DFT results

Calculations on S3 Sc4 Si1 (space group #65) (spin polarization neglected) with r2SCAN yield a shear modulus of 65 GPa and a Young's modulus of 159 GPa. With r2SCAN, we obtain for a (10-10)-oriented Si1 Ti3 surface (space group #194) a workfunction of 4.00 eV. With r2SCAN, we obtain for TiGa6 (space group P63/mmc) a formation energy per atom of -0.23 eV per atom. With HSE06 with spin-orbit coupling, we obtain for As2 Cd1 Sn2 (space group #166) a SOC-induced band gap narrowing (HSE06) of 0.00 eV. With r2SCAN, we obtain for a (310)-oriented A15 trimolybdenum silicide surface (space group #223) a workfunction of 4.35 eV. Calculations on S5 Sn4 (space group #12) with r2SCAN yield a shear modulus of 12 GPa and a Young's modulus of 30 GPa. With r2SCAN+U, we obtain for Cl3 Cu1 Mn1 (space group #15) a volumetric mass density of 3.48 g/cc and a formation energy with respect to competing phases of 17 meV atom⁻¹. With r2SCAN, we obtain for DyFe2Al10 (space group Cmcm) (remark: 4f moments left out; the magnetic order is undecided) a net spin moment of 0.00 μB/atom. With r2SCAN, we obtain for Na8 O18 Si7 (space group #166) a compression modulus of 131 GPa. With r2SCAN, we obtain for Be1 Li1 Sb1 (space group #186) a volumetric mass density of 4.50 g/cc, a formation energy with respect to competing phases of 15 meV atom⁻¹ and a cohesive energy per atom of 2.97 eV per atom. Calculations on Be1 Mg1 Te2 (space group #122) with diffusion Monte Carlo on cohesion (with LDA's fixed nodes, against r2SCAN+rVV10) yield a DMC correction to E_coh of -0.15 eV per atom. With r2SCAN, at 300 K with vibrations, we obtain for TiVGaC (space group P-3m1) a phonon-corrected volume V at room temperature from the r2SCAN meta-GGA of 12.80 Å³ per atom. Calculations on B2 Li3 O6 Sc1 (space group #14) (compare: elements) with PBEsol yield an E_g (PBEsol) of 4.70 eV. Calculations on diiron trioxide (space group #206) with r2SCAN+U yield a stabilisation energy of the lowest-energy order found (collinear or non-collinear) with respect to the candidate's own magnetic order of 0.0 meV per magnetic atom, a non-collinear energy gain ΔE at fixed cell and atomic positions of 4.2 meV per magnetic atom, an energy gain of noncollinear order over the lowest collinear state of 0.0 meV per magnetic atom, an energy gain of noncoplanar order over the lowest coplanar or collinear state of 0.0 meV per magnetic atom, an energy gain of the most stable spin configuration, collinear or otherwise, over ferromagnetic alignment of 126 meV per magnetic atom and a magnetization allowing for noncollinear spins of 0.00 T. With r2SCAN, we obtain for B4 Pu1 Rh1 (space group #65) a formation energy per atom of -0.58 eV per atom. Calculations on Bi2 Ca5 S6 Se2 (space group #164) with r2SCAN+rVV10 yield a cell volume per atom of 24.6 Å³ per atom. With HSE06, we obtain for InGeTe3 (space group P-31m) a computed smallest direct gap of 1.30 eV and a computed band-gap energy (incl. SOC) of 0.77 eV. With AFQMC on cohesion (against r2SCAN), we obtain for clinopyroxene magnesium metagermanate (space group #15) a change in cohesive energy on going from DFT to auxiliary-field QMC of 0.01 eV per atom. With r2SCAN, we obtain for Ni3P (space group Pm-3m) a compression modulus of 205 GPa. In the lab, Ni3P (I-4) shows a bulk modulus of 195 GPa (295 K, synchrotron XRD in a diamond anvil cell with neon). With r2SCAN, we obtain for Na2BaSiS4 (space group I-42m) a volumetric mass density of 2.86 g/cc, a formation energy with respect to competing phases of 13 meV atom⁻¹ and a cohesive energy per atom of 4.12 eV per atom. With r2SCAN+U, we obtain for powellite (calcium molybdenum oxide) a compression modulus of 85 GPa. Experimentally, CaMoO4 (I41/a) has a bulk modulus of 80.5 GPa (single crystal, 298 K, Reuss value from single-crystal elastic constants). With r2SCAN, we obtain for Sc3 Si1 Te2 (space group #12) a shear modulus of 45 GPa and a Young's modulus of 110 GPa. With the RPA on the volume (on r2SCAN's orbitals), we obtain for Au17 La2 (space group #166) a volume in the random-phase approximation of 19.53 Å³ per atom. With r2SCAN, we obtain for double perovskite Ba2ScSbO6 a net spin moment of 0.00 μB/atom. With DD-RSH-CAM with spin-orbit coupling, we obtain for Na2 O4 Os1 (space group #189) a computed electronic band gap of 2.93 eV. With derived from VASP (r2SCAN) and from the RPA on formation and cohesion (on r2SCAN's orbitals), we obtain for Al3 Fe1 Sc4 (space group #229) a RPA correction to the DFT formation energy of -0.021 eV per atom. With r2SCAN, we obtain for a (131)-oriented Cu1 Si4 Ti2 surface (space group #63) a surface energy γ of 1.83 J m⁻². Calculations on Zn2Si2AsP3 (space group C2) with r2SCAN yield a cell volume per atom of 19.5 Å³ per atom. With r2SCAN, we obtain for GaCr3S6 (space group I41/amd) a computed band-gap energy (incl. SOC) of 1.24 eV. Calculations on Sc4SiS2 (space group Pnma) (no spin) with r2SCAN yield a shear modulus of 46.1 GPa and a Young's modulus of 118 GPa. With r2SCAN, we obtain for Fe6Ge5 (space group C2/m) a net spin moment of 1.17 μB/atom. With r2SCANh, we obtain for Ca3 O4 Sr1 (space group #221) a net spin moment of 0.00 μB/atom.